Simulation summary

InScN2 [#122] / PET-OMAD-S (machine-learned potential) (remark: without LO-TO splitting) / top zone-centre optical mode 599 cm-1
Co2Ru2SiGe [#187], under 4 GPa / PBE (remark: doubtful) / net spin moment 0.06 Bohr magnetons per atom
InGaAlP3 [#44] / PBE+D3(BJ) / directionally averaged hole effective mass (harmonic mean) 0.228 mₑ
defect chalcopyrite zinc thiogallate, under biaxial strain of -2% in the (001) plane / r²SCAN / lattice parameter a 5.201 Å / cell length c 10.59 Å / calculated density 3.863 g/cm3 / mean nearest-neighbour distance 2.286 Å / minimum first-shell coordination distance d_min of Ga 2.279 Å / longest Ga–neighbour distance in the first coordination sphere 2.282 Å; vs measured: unstrained ZnGa2S4 (defect chalcopyrite, I-4): a = 5.274, c = 10.44 Å (298 K, structure uncertain), density 3.8 g/cm³ (structure assignment uncertain)
Mg2GeZnS4 [#99] / PET-OMAD-S (machine-learned potential) / heat of formation -0.94 eV/atom
lithium thiogallate [#29] / PBEsol / energy per atom referenced to the Pna21 atomic arrangement 88.81 meV/atom
Ba2Ta2O7 [Imma], +2.25% biaxial strain in the (010) plane / r²SCAN / elastic strain energy 11.02 meV/atom / half-trace of the in-plane stress tensor (compression negative) 5.339 GPa
CuPt-type Ga2AsSb / MS2 / electronic DOS in a window of about ±0.2 eV centered on the Fermi energy 0.016 states/eV per atom
PbSiGe2 [P3m1], -2.25% uniaxial strain along [0001] / optB88-vdW / electronic DOS in a window of about ±0.2 eV centered on the Fermi energy 0.125 states/eV per atom
lead titanate [#99], (001) biaxial strain, ε_∥ = +3.6%, ε_⊥ = 0 / LDA / elastic strain energy 33.59 meV/atom / half-trace of the in-plane stress tensor (compression negative) 11.70 GPa
Si7C [P3m1], -1.6% uniaxial strain along [11-20] / GFN1-xTB (tight binding) (remark: doubtful: this method may have relaxed the cell to another structure than the given one) / V/N 19.9 Å³ per atom
bixbyite-type alumina / HSE06@PBE / calculated band gap 7.02 eV; vs measured: Al2O3 (sapphire, R-3c): band gap 9.0 eV
MgSnBr6, sheet / LDA+U / electron affinity χ 5.18 eV
Fe2PtNi [#65] / EAM (force field) (remark: without LO-TO splitting) / top zone-centre optical mode 270 cm-1
LuAl2GaO6 [#146] / PBEsol / V/N 9.9 Å³ per atom
strontium disilicide [#139] / optB88-vdW / C44 -10.64 GPa
In4AlSbAs4 [Cm] / r²SCAN / directionally averaged hole effective mass (harmonic mean) 0.074 mₑ
InY6Li [P-6m2] / PET-MAD-S 1.6 (machine-learned potential) / polycrystalline shear modulus in the Voigt-Reuss-Hill approximation 18.83 GPa / E_VRH 48.57 GPa / C11 67.56 GPa / C12 29.18 GPa / C13 19.60 GPa / C33 74.18 GPa
YSc2AlN4 [Cm], -1.5% biaxial strain in the (100) plane / LDA / calculated band gap 0.23 eV
CaZn2 [#191], under biaxial strain of +1% in the (0001) plane / r²SCAN / electronic DOS in a window of about ±0.2 eV centered on the Fermi energy 0.608 states/eV per atom / avg. Fermi velocity v_F 6.145 10⁵ m/s / half-trace of the in-plane stress tensor (compression negative) 0.377 GPa
CaLa2Sc [#164] / optB88-vdW / calculated band gap 0.00 eV
Nb2TiVSi4 [#25], ε_[100] = -1.2%, uniaxial / MACE-MPA-0 (machine-learned potential) (remark: doubtful: it relaxed to a cell whose proportions differ from the given one's by over 8%) / elastic strain energy 0.371 meV/atom / longitudinal stress in uniaxial tension (+) or compression (−) -0.706 GPa
NbMoV2O8 [Pmmm], -0.8% biaxial strain in the (001) plane / PBE / lattice parameter a 2.900 Å / unit cell dimension b 6.616 Å / cell length c 6.779 Å / calculated density 5.346 g/cm3 / mean nearest-neighbour distance 1.965 Å / minimum first-shell coordination distance d_min of Nb 1.978 Å
NaBaCeSbO6 [F-43m] / PBEsol / lattice parameter a 8.388 Å / calculated density 5.831 g/cm3 / mean nearest-neighbour distance 2.206 Å
hexagonal YPdAl / PBEsol / calculated density 6.344 g/cm3 / mean nearest-neighbour distance 2.750 Å / lattice parameter a 7.256 Å / cell length c 3.828 Å / mean first-shell distance at the Pd site 2.804 Å; vs measured: a = 7.22, c = 3.943 Å (300 K, X-ray powder diffraction)
lead selenide, free-standing 2D crystal, in-plane strain: +1%, biaxial / PBEsol / electron affinity χ 3.35 eV
silver / GFN1-xTB (tight binding) / polycrystalline longitudinal sound velocity 3.867 km s⁻¹ / v_t (polycrystal) 1.523 km s⁻¹ / Θ_D (elastic) 192.9 K; vs measured: longitudinal speed of sound 3.65 km/s (polycrystal, 295 K), transverse speed of sound 1690 m/s (fcc), Debye temperature 227 K (from the heat capacity)
Zn4Se3S [Pm-3m] / PBEsol / electronic DOS in a window of about ±0.2 eV centered on the Fermi energy 0.261 states/eV per atom
Cd2SSe [P3m1], on the lattice of Hg2SSe / PBEsol / polycrystalline shear modulus in the Voigt-Reuss-Hill approximation 16.74 GPa / E_VRH 45.10 GPa / C11 72.85 GPa / C12 40.12 GPa / C13 33.62 GPa
In6Se5S [#8] / PBE+D3(BJ) / calculated minimum vertical band gap 0.386 eV
CsGaRe2O6 [#123], under biaxial strain of -2% in the (001) plane / PET-OMat-S (machine-learned potential) / elastic strain energy 13.96 meV/atom / half-trace of the in-plane stress tensor (compression negative) -8.335 GPa
WMoS2Se2 [#187], ε_[1-100] = +0.5%, uniaxial / LDA / electron band mass 0.61 mₑ